{"formula": "monoclinic Ga4As3P", "sg": "Cm, #8", "case": "under biaxial strain of -2% in the (001) plane", "xc": "r²SCAN+D3(BJ)", "CBM effective mass [m0]": 0.16, "lab value": "GaP0.25As0.75 (alloy, F-43m): electron mass 0.15 m_e (5.7e+18 carriers per cm³, 300 K, n-type, reflectivity and Faraday rotation)"}
{"formula": "AgAuSn", "sg": "I4/mmm", "xc": "MACE-MPA-0 (machine-learned potential)", "remark": "without LO-TO splitting", "highest Γ-point phonon frequency [1/cm]": 124}
{"formula": "WMo3S8", "sg": "Pmm2", "xc": "PBE+D3(BJ)", "remark": "without LO-TO splitting", "highest Γ-point phonon frequency [1/cm]": 467}
{"formula": "In3GaP4", "sg": "Pmm2", "xc": "PBEsol", "theoretical band gap [eV]": 0.72, "lab value": "In0.75Ga0.25P (P63mc): band gap 1.6 eV (nanostructure, 10 K, photoluminescence assigned to band-to-band emission)"}